First-principles data

crystal	symmetry	system	functional	remark	calculated band gap [eV]	lab value
TaAs₂	P4/nmm	-	mBEEF	-	0.00	-
La₃YO	Pm-3m	-	AM05+SOC	-	0.00	-
Ta₃W	P4/mmm	-	HSE06	-	0.00	-
Zn₃GaAlS₆	R3m	-	r2SCAN+D3(BJ)	doubtful: the gap is so narrow that the bands may be crossed or inverted	0.04	-
IrIn6	P4/mmm	+3% biaxial strain in the (110) plane	HISS	-	0.00	-
Al₂NP	Pmc2₁	biaxial ε∥ = -2%, (010) plane	HSE06	-	1.28	-
CdHe₂SnF₆	Fm-3m	-	r2SCAN	-	4.89	-
BeGeN2	I-42d	-	MS1	-	3.75	BeGeN2 (Pmc21): band gap 4.9 eV (powder, diffuse reflectance)
KNa₂VO₄	I-42m	at 5 GPa	DD-PBE0	-	7.59	-
CaO	P63/mmc	-	LDA	-	3.04	CaO (rocksalt, Fm-3m): band gap 6.9 eV
CsBa₂TlI₆	R3	-	HSE06	-	4.80	-
Cs2CaI4	I4/mmm	+1.6% biaxial strain in the (001) plane	MS2	-	4.20	-
Ca₂CdNSb	P4/mmm	-	HSE06	-	0.00	-
MgCN₂	R-3m	uniaxial strain ∥ [0001]: +0.5%	GLLB-SC	-	6.30	-
MgSbS	Pmn2₁	-	HSE06	-	0.00	-
Hf₅Se	C2/m	-	r2SCAN+D3(BJ)-ATM	-	0.00	-
IrPTe	Pmn2₁	-	r2SCAN-L	-	0.34	-
Sc₃Si₂	P4/mbm	-	PBEsol	-	0.00	-
MgCdCuInSe4	Cm	-	HSE06	-	0.93	-
MgB₂GeO₆	R-3	+4.5% biaxial strain parallel to (11-20), zero out-of-plane strain	HSE06	-	5.91	-
CsI₂	C2/m	biaxial ε∥ = +2%, (100) plane	PBEsol	-	1.72	-
Cs₄H₄TeS₃	Cm	-	vdW-DF3-opt2	-	1.32	-
K4IBrCl2F4	Amm2	-	rev-vdW-DF2	-	1.58	-
RhAg₃Zn₄	P4/mmm	-	HSE06	-	0.00	-